DFT results

## tetragonal KCdPO$_{4}$ [I-4, #82]
r2SCAN results
formation energy: -2.16 eV per atom

## cubic Sc$_{3}$AlO [Pm-3m, #221], in the unit cell of Sc$_{3}$GaO
PBEsol results
resistivity at 300 K: 24.9 μΩ cm

## B-type Sc$_{2}$O$_{3}$
PBEsol results
volume: 10.9 Å³ per atom
experimental value: Sc2O3 (Ia-3): volume = 11.89 Å³/atom (296 K, diffraction)

## tetragonal CaPbMo$_{2}$O$_{8}$ [I-4, #82]
HSE06 results
remark: doubtful: it includes the strain energy of another functional's geometry
energy of mixing from PbMoO4 and CaMoO4 in the I41/a structure: 10.41 meV/atom

## rhombohedral ordered In$_{0.2}$Ga$_{0.2}$Al$_{0.6}$N [R3m, #160], -1.5% isotropic strain within the (0001) plane
r2SCAN results
volume: 11.3 Å³ per atom

## rhombohedral AlB$_{3}$As$_{4}$ [R3m, #160]
MACE-MPA-0 (machine-learned potential) results
volume: 15.8 Å³ per atom

## Ba2AuSb [Fm-3m]
PET-OMAD-S (machine-learned potential) results
formation energy: -0.88 eV per atom

## monoclinic BaCuBiTe$_{3}$ [P2$_{1}$/m, #11]
PBEsol+D3(BJ)+U results
computed band gap: 0.83 eV